DFT results

Q: What does DFT-HSE06 give for the (10-10) surface of WCo (P63/mmc) (12.4 Å film)?
A: The N(E) within ~0.2 eV of E_F is 0.456 states/eV per atom.

Task: estimate the B3PW91 result for Lu(Sn) in tetragonal strontium orthostannate (Sr2SnO4) (P42/ncm) (1 in every 4 substituted).
Answer: calculated maximum gap around the Fermi energy 3.427 eV, calculated ε(lowest unoccupied) − ε(highest occupied) 1.061 eV, net μ_spin per cell 1 μ_B and max. atomic spin moment m_s 0.324 μ_B
When undoped Sr2SnO4 (Cmce) is measured, the optical gap is 4.6 eV (roughly, at an unstated temperature, by optical absorption).

Q: What does DFT-HSE06 give for Co(Ca) in ilmenite-type calcium stannate (1 in every 8 substituted) (remark: doubtful: it includes the strain energy of another functional's geometry)?
A: The energy of substitution is 3.8 eV.

Q: What does HISS give for neutral V(Cl) (site 2 of 3) in triclinic HMnCl3 (P-1) (30 atoms/cell) (remark: not the ground state)?
A: The calculated ε(lowest unoccupied) − ε(highest occupied) is 2.213 eV, the net μ_spin per cell is 29 μ_B and the max. atomic spin moment m_s is 4.613 μ_B.